DFT results

According to r²SCAN+rVV10, CdNiC<sub>2</sub>O<sub>6</sub> (R-3, No. 148) (biaxial ε<sub>∥</sub> = -2%, (0001) plane) has a cell volume per atom of 9.9 Å^3/atom.

According to B1WC, ScAl4As5 (I-4) has a computed minimum direct band gap of 2.623 eV.

Experiment gives ZrPdSn (F-43m) a volume of 21.05 Å³/atom (diffraction). According to PET-OMAD-S (machine-learned potential), ZrPdSn (F-43m, No. 216) has a cell volume per atom of 20.9 Å^3/atom.

According to DFT (r2SCAN), Sc<sub>3</sub>RuAl<sub>3</sub>Sn<sub>2</sub> (P-62m, No. 189) (remark: doubtful) has an electron-phonon resistivity at 300 K of 74.2 μΩ·cm.